Simulation summary

formula	symmetry	case	functional	remark	static dielectric constant	expt.
CdAl4As4Se	R3m	-	PBEsol	-	11.6	-
YAlO3 perovskite	-	-	PBEsol	-	17.1	static permittivity 16 (300 K, at 10 GHz)
Ra4SO3	C2/m	-	r2SCAN	-	19.0	-
Ba3Ti2O7	Fmm2	-	PBEsol	-	57.8	-
vacancy-ordered double perovskite Rb2SnCl6	Fm-3m	-1% uniaxial strain along [001]	PBEsol	-	7.7	-
IrPTe	P213	-	PBEsol	-	23.9	-
Sc2Al3N5	Imm2	-	r2SCAN	-	10.3	Al0.6Sc0.4N (wurtzite, P63mc): static permittivity 19 (film, in the basal plane, resonator static capacitance fitted with FEM)
SnS2	I-42d	-	PBEsol	-	10.1	SnS2 (P-3m1): static permittivity 6.2 (along c)
K2AgPO4	I-42m	-	PBEsol	-	6.9	-
La3CuSnSe7	P63	+1.2% equibiaxial strain in (0001)	r2SCAN	-	17.7	-
Ga3AlN4	R3m	-	r²SCAN+D3(BJ)-ATM	-	9.3	-
AlGa2PAs2	I-4m2	ε = +3% along [100], all other strain components zero	PBEsol	doubtful	13.8	-
ZnAlAsS	R3m	+3% biaxial strain in the (10-10) plane	PBEsol	doubtful	11.3	-
CsNaGe2H6	Pm	-	PBEsol	-	9.7	-
YScBi2O8	P2	-	PBEsol	doubtful	25.8	-
Ca3SbCl3	Pm-3m	-	PBEsol	-	19.8	-
LiNbSO6	R3	-	PBEsol	-	50.7	-
Mg3CdHg2Te6	C2/m	-	PBEsol	doubtful	11.4	-
BeCu2SiS4	I-42m	-	r²SCAN+D3(BJ)	-	8.5	-
Cs2LiAuF6	I4/mmm	+6.75% shear deformation between [110] and [001]	r2SCAN	-	11.6	-
delafossite CuGaO2	R-3m	-	LDA	-	10.3	-
GaAlAs2	Pmm2	fixed GaAlP2 cell	PBEsol	doubtful	11.9	-
La3YAl4S12	Pm	-	PBEsol	-	21.2	-
H4MgCdO4	P1	-	r²SCAN+D3(BJ)-ATM	-	7.0	-